First-principles data

PbPd2O6 in P-31m was studied in an optimally tuned hybrid (PBE-based), where its tuned short-range Hartree–Fock exchange fraction equals 12.6 % and its spatial spread of the Wannier orbital on which the hybrid functional is tuned equals 2.96 Å². Within r2SCAN+rVV10, KSr(OH)Se·4H2O in P4mm is found to have a formation energy from the elements of -1.31 eV atom⁻¹. NaBa<sub>2</sub>O in #67 was studied in hybrid DFT (HSE06), where its volume per atom equals 45.2 Å³/atom. When TlF (Pbcm) is measured, the density is 8.36 g/cm³ (293 K). Within PBE0, TlF (thallium fluoride) in #57 is found to have a calculated direct gap E<sub>g</sub>^dir of 5.17 eV and a calculated density of 7.41 g/cc. Experimentally, TiSe (P63/mmc) has a volume of 17.06 Å³/atom (diffraction). TiSe (titanium monoselenide) in #221 was studied in DFT (PBE), where its volume per atom equals 16.4 Å³/atom. Ag(BF<sub>4</sub>)F in #82 was studied in DFT (r2SCAN), where its calculated density equals 4.10 g/cc, its decomposition energy (negative if stable) equals -40 meV/atom and its cohesive energy per atom equals 4.24 eV atom⁻¹. Measurements on FeAl (Pm-3m) find a volume of 12.32 Å³/atom (diffraction). Within DFT (r2SCAN), FeAl in P6/mmm is found to have a volume per atom of 14.9 Å³/atom. In the lab, ZrV2 (Fd-3m) shows a volume of 17.09 Å³/atom (diffraction). Within DFT (PBEsol), cubic Laves phase ZrV<sub>2</sub> is found to have a volume per atom of 15.9 Å³/atom. Within DFT (r2SCAN), LaFe<sub>5</sub>As<sub>3</sub> in #11 is found to have a volume per atom of 16.1 Å³/atom. cubic double perovskite Ba<sub>2</sub>ScOsO<sub>6</sub> was studied in DFT (r2SCAN), where its calculated density equals 7.41 g/cc and its cohesive energy per atom equals 6.10 eV atom⁻¹. Within DFT (r2SCAN), CaRhBi in #139 (spin-restricted) is found to have a volume per atom of 24.1 Å³/atom. Within DFT (r2SCAN), CsTl<sub>2</sub>TaS<sub>4</sub> in #112 is found to have a total magnetic moment per atom of 0.00 μB/atom.